First-principles data

| compound | space group | case | observed | method | result |
|---|---|---|---|---|---|
| In2Cr3O12 | Pbcn | - | - | HSE06 hybrid DFT | computed minimum vertical gap between the valence and conduction bands 3.88 eV |
| calcium telluride | P6₃/mmc | - | CaTe (Fm-3m): optical gap 4.1 eV | HSE06 hybrid DFT | computed minimum vertical gap between the valence and conduction bands 3.16 eV; computed band gap with SOC 2.71 eV |
| CaCu2Te2 | P-3m1 | - | - | HSE06 hybrid DFT | computed minimum vertical gap between the valence and conduction bands 2.23 eV; computed band gap with SOC 1.61 eV |
| TiGe₂F₈ | Pc | - | - | HSE06 hybrid DFT | computed minimum vertical gap between the valence and conduction bands 4.32 eV; computed band gap with SOC 4.31 eV |
| Be₂Zn₂HgS₅ | C2 | - | - | HSE06 hybrid DFT | computed minimum vertical gap between the valence and conduction bands 3.36 eV |
| B23C18N23 | Cm | - | - | HSE06 hybrid DFT | computed minimum vertical gap between the valence and conduction bands 1.41 eV |
| coesite (SiO2) | C2/c | - | SiO2 (P42/mnm): optical gap 8.75 eV (single crystal, 290 K, optical absorption threshold) | HSE06 hybrid DFT | computed minimum vertical gap between the valence and conduction bands 7.99 eV |
| barium oxide | P4/nmm | - | BaO (NaCl structure, Fm-3m): band gap 3.98 eV (2 K, direct, at X); BaO (NaCl type, Fm-3m): smallest direct gap 3.98 eV (single crystal, 2 K, direct gap at X point) | HSE06 hybrid DFT | computed minimum vertical gap between the valence and conduction bands 4.90 eV; computed band gap with SOC 4.82 eV |
| barium aluminate | P3̄1m | - | BaAl2O4 (P63): optical gap 6.5 eV (roughly, at 10 K, by ultraviolet excitation spectroscopy, on a powder), density 3.99 g/cm³ | r²SCANh | computed minimum vertical gap between the valence and conduction bands 5.99 eV; ρ_calc 4.21 g/cm3; energy relative to competing phases 10 meV/atom |
| K₅SbSe₄ | Cmc2₁ | - | - | HSE06+D3 | computed minimum vertical gap between the valence and conduction bands 1.94 eV; computed band gap with SOC 1.88 eV; ρ_calc 3.21 g/cm3; energy relative to competing phases 86 meV/atom |
| C₁₂As₄N₁₂BrF₃₁ | P1 | - | - | HSE06+D3 | computed minimum vertical gap between the valence and conduction bands 4.89 eV; computed band gap with SOC 4.79 eV; ρ_calc 2.55 g/cm3; energy relative to competing phases 146 meV/atom |
| Zn3MoS4 | P-42m | - | - | HSE06 hybrid DFT | computed minimum vertical gap between the valence and conduction bands 1.28 eV; ρ_calc 4.19 g/cm3; energy relative to competing phases 326 meV/atom |
| AlK₂ICl₄ | Pbcm | - | - | HSE06 hybrid DFT | computed minimum vertical gap between the valence and conduction bands 4.25 eV |
| Hg₂K₄PoSe | I4₁/amd | - | - | HSE06 hybrid DFT | computed minimum vertical gap between the valence and conduction bands 2.10 eV; computed band gap with SOC 1.61 eV |
| AlScSe₃ | C2/m | - | - | HSE06 hybrid DFT | computed minimum vertical gap between the valence and conduction bands 1.97 eV; computed band gap with SOC 1.89 eV |
| B4As3P | I-42m | - | - | HSE06 hybrid DFT | computed minimum vertical gap between the valence and conduction bands 2.03 eV; computed band gap with SOC 1.77 eV |
| NaMgH3 | P63/mmc | - | - | HSE06 hybrid DFT | computed minimum vertical gap between the valence and conduction bands 4.31 eV |
| La2MgSnO6 | P21/c | - | - | HSE06 hybrid DFT | computed minimum vertical gap between the valence and conduction bands 6.12 eV |
| Ba₆BiAlB₆O₁₈ | P3̄m1 | - | - | HSE06 hybrid DFT | computed minimum vertical gap between the valence and conduction bands 4.43 eV |
| aluminum phosphide | P2/m | - | AlP (zincblende, F-43m): smallest direct gap 3.63 eV (at zone centre, extrapolated to 0 K) | HSE06 hybrid DFT | computed minimum vertical gap between the valence and conduction bands 2.06 eV |
| potassium permanganate | Pnma | NSP calculation | - | r²SCAN+rVV10 | computed minimum vertical gap between the valence and conduction bands 2.20 eV |
| WTaNa₅S₈ | P4̄ | - | - | HSE06 hybrid DFT | computed minimum vertical gap between the valence and conduction bands 2.52 eV |
| RhBO₃ | P6̄2c | - | - | HSE06 hybrid DFT | computed minimum vertical gap between the valence and conduction bands 3.06 eV |
| HfCs₂O₃ | Cmcm | - | - | HSE06 hybrid DFT | computed minimum vertical gap between the valence and conduction bands 5.45 eV |